Calculated properties

formula  symmetry  theory  result  observed
AlGa3PAs2Sb  P1  HSE06 hybrid DFT  density ρ 4.723 g/cm3; ⟨dNN⟩ 2.444 angstrom; unit cell dimension a 5.745 angstrom; b-axis lattice constant 5.745 angstrom; length of lattice vector c 7.029 angstrom; mean interatomic distance between gallium and its 4 nearest neighbouring atoms 2.489 angstrom  -
MgZr2O5  Cmcm  r2SCAN meta-GGA  density ρ 4.416 g/cm3; ⟨dNN⟩ 2.027 angstrom; unit cell dimension a 3.975 angstrom; b-axis lattice constant 10.38 angstrom; length of lattice vector c 10.46 angstrom; average distance from the Zr site to its 6 nearest neighbors 2.108 angstrom  -
SrAl2B2O7  R32  r2SCAN meta-GGA  density ρ 2.731 g/cm3; ⟨dNN⟩ 1.546 angstrom; unit cell dimension a 4.903 angstrom; length of lattice vector c 24.11 angstrom; mean interatomic distance between aluminum and its 4 nearest neighbouring atoms 1.750 angstrom  a = 4.904, c = 23.935 Å (diffraction)
Ta10PdPt  C2/m  r2SCAN meta-GGA  density ρ 16.81 g/cm3; ⟨dNN⟩ 2.791 angstrom; unit cell dimension a 9.272 angstrom; b-axis lattice constant 6.662 angstrom; length of lattice vector c 7.140 angstrom; lattice angle β of the conventional cell 108.9 °  -
Nb3Ni  Pm-3n  r2SCAN meta-GGA  density ρ 8.616 g/cm3; ⟨dNN⟩ 2.608 angstrom; unit cell dimension a 5.066 angstrom; average distance from the Ni site to its 12 nearest neighbors 2.832 angstrom  -
stannite Ag2CdSnS4  -  r2SCAN meta-GGA  density ρ 4.861 g/cm3; ⟨dNN⟩ 2.470 angstrom; unit cell dimension a 5.741 angstrom; length of lattice vector c 11.92 angstrom; average distance from the Cd site to its 4 nearest neighbors 2.565 angstrom  Ag2CdSnS4 (orthorhombic): density 4.9521 g/cm³ (X-ray density)
LiBa2SbO  P4/mmm  r2SCAN meta-GGA  density ρ 5.082 g/cm3; ⟨dNN⟩ 2.727 angstrom; unit cell dimension a 5.448 angstrom; length of lattice vector c 4.617 angstrom; average distance from the Li site to its 2 nearest neighbors 2.308 angstrom  -
Al5As4Sb  I-4  r2SCAN meta-GGA  density ρ 3.837 g/cm3; ⟨dNN⟩ 2.481 angstrom; unit cell dimension a 9.130 angstrom; length of lattice vector c 5.777 angstrom; average distance from the Al site to its 4 nearest neighbors 2.503 angstrom  -
WRu3  Pmmn  r2SCAN meta-GGA  density ρ 14.38 g/cm3; ⟨dNN⟩ 2.676 angstrom; unit cell dimension a 4.332 angstrom; b-axis lattice constant 5.477 angstrom; length of lattice vector c 4.740 angstrom; minimum distance from W to any other atom 2.674 angstrom  -
HfNiSi2  P4/nmm  r2SCAN meta-GGA  density ρ 8.249 g/cm3; ⟨dNN⟩ 2.481 angstrom; unit cell dimension a 3.672 angstrom; length of lattice vector c 8.760 angstrom; average distance from the Hf site to its 12 nearest neighbors 2.824 angstrom  -
Hg5SeTe4  I-4m2  r2SCAN meta-GGA  density ρ 7.716 g/cm3; ⟨dNN⟩ 2.802 angstrom; unit cell dimension a 4.607 angstrom; length of lattice vector c 32.28 angstrom; average distance from the Hg site to its 4 nearest neighbors 2.814 angstrom  -
BAlPSb  R3m  r2SCAN meta-GGA  density ρ 4.046 g/cm3; ⟨dNN⟩ 2.157 angstrom; unit cell dimension a 3.785 angstrom; length of lattice vector c 18.91 angstrom; average distance from the B site to its 4 nearest neighbors 2.237 angstrom  -